## Ag6Sr2Ba (P6/mmm)
DFT-r2SCAN results
volume: 27.7 A^3/atom

## MoNbAs3 (C2/m)
MACE-MPA-0 (machine-learned potential) results
volume: 18.3 A^3/atom

## AgWHf (P4/nmm)
DFT-PBEsol results
volume: 17.5 A^3/atom

## Al3Zn6Sr3Si2Ge (C2)
DFT-PBEsol results
volume: 19.3 A^3/atom

## ordered Mn3Ge0.5Sn0.5 (Pm-3)
SevenNet-0 (machine-learned potential) results
volume: 12.9 A^3/atom

## Cu5Sc (F-43m)
PET-MAD-S 1.6 (machine-learned potential) results
volume: 13.1 A^3/atom

## CsAsF4 (C2)
WC results
volume: 20.7 A^3/atom
measured: CsAsF4 (P21): volume 21.10 Å³/atom (diffraction)

## GaIn2Pd2 (Cm)
DFT-r2SCAN results
volume: 18.9 A^3/atom